Crystal; Space group; Case; measured; Theory; Remark; Result
Ba2CoZnO2S2; P3m1; -; -; r²SCAN; doubtful: two programs disagree under PBEsol; computed electronic band gap 1.3 eV
zinc hafnium oxide (ZnHfO3); R3c, rhombohedral; -; -; r²SCAN; -; hole effective mass (harmonic mean over directions) 2.817 m_0
potassium bismuth titanium oxide (KBiTi2O6); R3, rhombohedral; -; -; r²SCAN; -; "strong-absorption onset (α = 10 μm⁻¹) 3.461 eV; reflectance at 589 nm 19.96 %; RI at 589 nm 2.615; absorption index k at 589 nm 0.000; RI at 193 nm 2.080; absorption index k at 193 nm 1.632"
platinum sulfide (PtS); P42/m, tetragonal; shear strain of +0.75% between the [100] and [001] directions; unstrained PtS (P42/mmc): optical gap 0.8 eV (298 K); r²SCAN; -; computed minimum vertical band gap 0.467 eV
Ni3AuSn2; P63/mmc; -; -; MACE-MPA-0 (machine-learned potential); -; volume 17 Å³/atom
body-centered tetragonal In; -; -; volume 26.14 Å³/atom (diffraction); SCAN; -; volume 26 Å³/atom
titanium tin sulfide (TiSnS4); I-4, tetragonal; -; -; PBEsol; -; "a-axis lattice constant 5.467 Å; lattice parameter c 10.14 Å; mass per unit volume 3.230 g/cm³; nearest-neighbor distance averaged over all atoms 2.288 Å"
sodium ytterbium oxide (NaYbO2); R-3m, rhombohedral; -; band gap 4.5 eV (optical absorption); DSH; 4f levels left out; computed minimum vertical band gap 7.393 eV